Computed values

NbWRu6Si4 (I4/mmm) | PET-OMAD-S (machine-learned potential) (remark: without LO-TO splitting) | highest phonon wavenumber at q = 0 (without LO–TO splitting): 407 cm-1
SbGaS3 (R3c) | r²SCAN | density ρ: 4.228 g/cm3 | mean nearest-neighbour distance: 2.393 angstrom | unit cell dimension a: 6.709 angstrom | lattice constant c: 17.39 angstrom | average bond length from Ga to its 6 closest atoms: 2.527 angstrom
LiHfNO (Pmmn) | SCAN+rVV10 (remark: doubtful) | directionally averaged hole effective mass (harmonic mean): 0.417 m_e
beta-divanadium hydride (C2/m) | r²SCAN | unit cell dimension a: 4.424 angstrom | cell length b: 2.933 angstrom | lattice constant c: 4.424 angstrom | density ρ: 6.000 g/cm3 | mean nearest-neighbour distance: 1.781 angstrom | β angle of the conventional unit cell: 97.16 deg [measured: a = 4.457, b = 3.002, c = 4.476 Å (powder, 300 K, on the paper's own axes)]